Computed values

With optB88-vdW, we obtain for tetragonal HfGeN<sub>2</sub> (space group P4/mmm) an electronic DOS in a window of about ±0.2 eV centered on the Fermi energy of 0.356 states/eV per atom, a Fermi velocity averaged over the Fermi surface of 6.888 10⁵ m/s, an arithmetic mean of the Voigt and Reuss shear moduli of 84.65 GPa, a VRH-averaged elastic modulus E of 220.5 GPa, a c<sub>11</sub> of 312.7 GPa and a c<sub>12</sub> of 131.8 GPa.
With Stillinger-Weber (force field), we obtain for orthorhombic ordered CdSe<sub>0.75</sub>Te<sub>0.25</sub> (space group Pmm2) (on the lattice of Hg4Se3Te) an arithmetic mean of the Voigt and Reuss shear moduli of 27.19 GPa, a VRH-averaged elastic modulus E of 68.80 GPa, a polycrystalline Poisson's ratio ν (Hill average) of 0.265, a polycrystalline longitudinal sound velocity of 3.850 km s⁻¹, a v<sub>t</sub> (polycrystal) of 2.177 km s⁻¹ and a θ<sub>D</sub>^el of 233.4 K.
With DFT (PBEsol), we obtain for wurtzite indium phosphide (space group P6<sub>3</sub>mc) a calculated band-gap energy of 0.63 eV. Measurements on InP (P63mc) find a band gap of 1.42 eV (nanostructure, 300 K, photoluminescence).
Calculations on L12 PtNi<sub>3</sub> (space group Pm-3m) with MACE-MPA-0 (machine-learned potential) yield an arithmetic mean of the Voigt and Reuss shear moduli of 92.86 GPa, a VRH-averaged elastic modulus E of 243.2 GPa, a c<sub>11</sub> of 292.2 GPa, a c<sub>12</sub> of 172.9 GPa, a c<sub>44</sub> of 124.9 GPa and a polycrystalline Poisson's ratio ν (Hill average) of 0.309.
With DFT (PBEsol), we obtain for β-PdZn (space group P4/mmm) a ΔE<sub>f</sub> of -0.57 eV/atom.
With hybrid DFT (HSE06), we obtain for trigonal PbAl<sub>2</sub>TiO<sub>6</sub> (space group P-3m1) a largest atomic spin magnetic moment of 0.227 Bohr magnetons.
Calculations on orthorhombic CoCu<sub>3</sub> (space group Cmmm) with DFT (PBEsol) yield an electronic DOS in a window of about ±0.2 eV centered on the Fermi energy of 0.700 states/eV per atom, a Fermi velocity averaged over the Fermi surface of 3.908 10⁵ m/s, a DOS spin polarization near E<sub>F</sub> of -51.50 % and a largest atomic spin magnetic moment of 1.508 Bohr magnetons.
With DFT-LDA, we obtain for GeSnS4 (space group I-4) (remark: doubtful: it relaxed to a cell whose proportions differ from the given one's by over 8%) a ΔE<sub>f</sub> of -0.40 eV/atom.
Calculations on CuAu-ordered InGaSb2 (space group P-4m2) with RPBE yield a ΔE<sub>f</sub> of -0.16 eV/atom.
With PET-OMat-S (machine-learned potential), we obtain for spinel cadmium chromium sulfide (space group Fd-3m) (+2.25% biaxial strain in the (001) plane) an atomic volume of 19.9 Å³ per atom. When unstrained CdCr2S4 (Fd-3m) is measured, the volume is 19.05 Å³/atom (diffraction).
Calculations on wurtzite indium nitride (space group P6<sub>3</sub>mc) with DFT (PBEsol) yield a lowest optical phonon frequency at Γ (imaginary shown as negative) of 83.71 cm-1.
Calculations on zinc blende cadmium sulfide (space group F-43m) (+3% biaxial strain in the (111) plane) with HSE06@PBE yield a calculated band-gap energy of 1.67 eV. Experimentally, unstrained CdS (sphalerite, F-43m) has a band gap of 2.42 eV (298 K).
Calculations on monoclinic ScGa<sub>3</sub>O<sub>6</sub> (space group Cm) (+3% biaxial strain in the (001) plane) with DFT-LDA yield a calculated band-gap energy of 2.41 eV.
Calculations on rhombohedral LaRh<sub>3</sub> (space group R-3m) (-2% uniaxial strain along [11-20]) with PET-OMat-S (machine-learned potential) yield an atomic volume of 18.3 Å³ per atom. When unstrained LaRh3 (R-3m) is measured, the volume is 18.06 Å³/atom (diffraction).
With SCAN, we obtain for orthorhombic Na<sub>2</sub>Bi<sub>2</sub>S<sub>3</sub>Se (space group Imm2) a calculated direct band gap of 0.897 eV.
Calculations on orthorhombic Si<sub>4</sub>C<sub>3</sub>Ge (space group Pmm2) (at 6 GPa) with GFN1-xTB (tight binding) yield an electronic DOS in a window of about ±0.2 eV centered on the Fermi energy of 0.143 states/eV per atom.